Computed values

[PET-MAD-S 1.6 (machine-learned potential)] yttrium cadmium gallium sulfide (Y3CdGaS7) (space group P63): C44 = 37.72 GPa, frequency of the highest optical mode at Γ in the computed cell = 373.7 cm-1, polycrystalline Poisson's ratio ν (Hill average) = 0.250, polycrystalline longitudinal elastic wave velocity vl = 4.832 km/s, polycrystalline transverse sound velocity = 2.789 km/s, θD^el = 332.2 K
[DFT-PBE] Br1 Cl1 H4 Mn1 O2 (space group Cm): magnetic moment per atom = 0.56 μ_B/atom
[MACE-MPA-0 (machine-learned potential)] ordered Hf0.5Zr0.5S2 (space group I-4m2), (100) facet, 10.1 Å thick film: surface energy per unit area = 0.22 J m⁻²
[SCAN] hexagonal-diamond germanium (space group P63/mmc), (11-20) facet, 16.2 Å layer with hydrogen surface passivation: EA = 3.70 eV
[DFT-PBEsol] C1 N2 Zr3 (space group I4/mmm), (001) facet, 13.8 Å thick film: surface energy per unit area = 1.38 J m⁻²
[DFT-PBEsol] ordered NiGe0.5Si0.5 (space group Pmn21): volume = 12.5 Å³/atom
[r2SCAN+D3(BJ)] ordered Sn0.5Si0.5Ge2N4 (space group C2/m): directionally averaged hole effective mass (harmonic mean) = 0.778 m₀
[DFT-PBEsol] F12 Mg1 Rb4 Sr1 Zn2 (space group I4/mmm) (remark: doubtful): directionally averaged hole effective mass (harmonic mean) = 1.367 m₀
[PET-OMat-S+D3(BJ) (machine-learned potential)] As1 Br1 Cd2 (space group R3m), two-dimensional crystal, 1 ML: cleavage energy = 0.27 J m⁻²
[DFT-PBE] nickel aluminum oxide (Ni2AlO4) (space group I41/amd), iron on the nickel site (Fe_Ni), substitution level 1/8 (remark: not the ground state; doubtful): D(E) averaged from about 0.4 eV below to about 0.4 eV above EF = 0.456 states/eV per atom, degree of spin polarisation around EF = -8.37 %, net spin magnetisation per cell = 3.264 μ_B, highest spin magnetic moment among all atomic sites = 3.641 μ_B
[DFT-PBEsol] ordered In0.5Ga1.5O3 (space group R3), zinc on the gallium site (Zn_Ga) (site 2 of 3), doped with 8.33% zinc: cell length a = 5.142 Å, unit-cell parameter c = 13.69 Å, mean dopant–neighbour distance over the 6 closest atoms = 2.070 Å, atomic volume change ΔΩ/Ω0 = 0.204 %
[PET-MAD-S 1.6 (machine-learned potential)] TiWO5 (space group Pmn21): Hill-averaged shear modulus GH = 51.57 GPa, aggregate Young's modulus Y (VRH) = 138.0 GPa, polycrystalline Poisson's ratio ν (Hill average) = 0.338, polycrystalline longitudinal elastic wave velocity vl = 6.107 km/s, polycrystalline transverse sound velocity = 3.021 km/s, θD^el = 428.4 K
[DFT-PBEsol] MoAlB MAB phase: cell length a = 3.187 Å, cell parameter along the b axis = 13.97 Å, unit-cell parameter c = 3.093 Å; vs experiment: a = 3.212, b = 13.985, c = 3.102 Å (diffraction, on the paper's own axes)
[DFT-PBEsol] ScIn3N4 (space group Pm-3m): cell length a = 4.604 Å
[DFT-PBE] Pb2HfZrS6 (space group Pmc21): directionally averaged hole effective mass (harmonic mean) = 0.556 m₀
[DFT (LDA)] barium strontium titanium oxide (Ba2SrTi3O9) (space group P4mm), neutral barium vacancy defect (Vac_Ba) (site 2 of 2), simulation box of 30 atoms (remark: doubtful: the moment doesn't fit the electron count, so bands are partly filled on this k-mesh): theoretical max. energy gap near EF = 1.742 eV, theoretical occupied-unoccupied gap = 0.000 eV
[DFT-PBEsol] titanium(IV) oxide (space group P6222), (10-11) facet, 7.8 Å thick film: mean nearest-neighbor separation = 1.804 Å, extent of the slab's atomic coordinates along the surface normal = 5.201 Å, shortest interatomic distance = 1.791 Å
[PET-OMAD-S (machine-learned potential)] ordered GeS0.25Se0.25Te0.5 (space group Pm), chlorine on the selenium site (Cl_Se), substitution level 1/4: energy of substitution = 0.06 eV
[SevenNet-0 (machine-learned potential)] trigonal iridium ditelluride: volume = 25.1 Å³/atom; vs experiment: IrTe2 (C2): volume = 23.77 Å³/atom (100 K, diffraction)
[r2SCAN+rVV10] tetratantalum hafnium pentacarbide (space group R-3m), nitrogen on the carbon site (N_C) (site 1 of 3), doped with 20% nitrogen: D(E) averaged from about 0.4 eV below to about 0.4 eV above EF = 0.267 states/eV per atom
[DFT-PBEsol] HfSi (space group P63/mmc), (11-20) surface, 3.7 Å film (remark: doubtful: it includes the strain energy of another functional's geometry): surface energy per unit area = 1.62 J m⁻²
[RPBE] GeSiN2O (space group Cm), (010) surface, 6.0 Å film: ionisation energy = 6.26 eV
[DFT-PBE] CuPt-ordered InP0.5As0.5, silicon on the indium site (Si_In) (next to 3 As and 1 P), substitution level 1/14 (remark: doubtful): energy of substitution = 0.55 eV
[r2SCAN+D3(BJ)] manganese bismuth telluride (MnBi2Te4) (space group R-3m), two-dimensional crystal, 1 ML: highest spin magnetic moment among all atomic sites = 4.378 μ_B